DFT results

r²SCAN+rVV10 run on K2Ra2V3F12 in P-3m1, trigonal finished: volume = 15 Å³/atom
DFT-r2SCAN run on PdAuPb in Pnma, orthorhombic finished: bulk modulus B0 = 95 GPa
DFT-PBE run on PrRuSi in P4/nmm, tetragonal (remark: 4f moments left out) finished: net spin moment = 0.0 Bohr magnetons per atom
r²SCAN+U run on Mn9O8Cl2 in R-3m (remark: the magnetic order is undecided) finished: maximum atomic magnetic moment μ_max = 4.27 μB, spontaneous magnetization = 0.24 T, FM stabilisation energy against the most favourable competing order = -65 meV per magnetic atom
rev-vdW-DF2 run on GaTeCl7 in P3, trigonal finished: density = 2.51 g/cc, formation energy ΔEcp relative to the most competing phases = 24 meV atom⁻¹
DFT-PBE run on LiTi4Sn3 in P-6c2, hexagonal finished: volume = 19 Å³/atom
r²SCAN+U run on LiCuFeF6 in P42nm finished: volume = 11 Å³/atom
DFT-r2SCAN run on CaRhIrAs2 in I-4m2 finished: heat of formation = -0.7 eV atom⁻¹
r²SCAN+rVV10 run on Cs2CuRhBr6 in Fm-3m, cubic finished: volume = 28 Å³/atom
DFT-r2SCAN run on Li2MnRhP2 in P4/nmm finished: net spin moment = 0.0 Bohr magnetons per atom
DFT-PBE run on Na4BaTe3 in R-3m, rhombohedral finished: calculated min. direct gap = 2.24 eV
DFT-r2SCAN run on K2Ni(CO3)2 in R-3m finished: calculated min. direct gap = 2.51 eV
DFT-r2SCAN run on CsFeO2 in I-42d finished: density = 4.99 g/cc, formation energy ΔEcp relative to the most competing phases = -126 meV atom⁻¹, E_coh = 4.54 eV atom⁻¹
DFT-r2SCAN run on LaRe2Si2 in I4/mmm, tetragonal finished: net spin moment = 0.0 Bohr magnetons per atom
DFT-r2SCAN run on KAgLa2Se4 in Imma finished: density = 5.20 g/cc, formation energy ΔEcp relative to the most competing phases = 90 meV atom⁻¹, E_coh = 4.44 eV atom⁻¹
DFT-PBEsol run on Ca2(OH)4·3H2O in C2, monoclinic, compare: mixture finished: PBEsol equilibrium volume = 8.80 Å³/atom, E_form at the PBEsol level = -1.549 eV atom⁻¹
DFT-r2SCAN run on Na2PtTe2 in Cmc21, orthorhombic finished: heat of formation = -0.8 eV atom⁻¹
DFT-r2SCAN run on Fe2P-type BaI2 finished: net spin moment = 0.0 Bohr magnetons per atom
DFT-HSE06 run on Cs2AgAuF6 in I4/mmm, tetragonal finished: calculated min. direct gap = 1.24 eV
r²SCAN+rVV10 run on PbFCl-type SmOCl finished: heat of formation = -3.5 eV atom⁻¹ [measured: formation enthalpy -994.9 kJ/mol, or -3.437 eV/atom (powder, average of published experimental values)]
an optimally tuned hybrid (PBE-based) run on Mg4H(BH4)7 in Cm, monoclinic finished: min. direct gap minus Eg (optimally tuned hybrid DFT) = 0.15 eV, tuned percentage of short-range HF exchange = 53.5 %, spatial spread of the Wannier orbital on which the hybrid functional is tuned = 4.83 Å²
DFT-PBE run on Pb2Sb4Te2Se3 in R-3m, rhombohedral finished: calculated bandgap energy = 0.0 eV
DFT-r2SCAN run on Li2FePdO4 in P2/m, monoclinic finished: net spin moment = 0.0 Bohr magnetons per atom
DFT-r2SCAN run on Rb2MnCl4 in Pbam, orthorhombic finished: volume = 30 Å³/atom [measured: Rb2MnCl4 (I4/mmm): volume 29.40 Å³/atom (diffraction)]